Simulation summary

| formula | space group | case | expt. | method | result |
|---|---|---|---|---|---|
| chalcopyrite CuInTe₂ | - | biaxially strained by -1.5% in the (110) plane | unstrained CuInTe2 (I-42d): volume 29.33 Å³/atom (diffraction) | PBEsol+D3 | volume 28 Å³/atom |
| As₂KTa | No. 122 | +1.6% (001) biaxial strain, out-of-plane dimension fixed | - | GW (G0W0@HSE06) | calculated band gap 1.1 eV |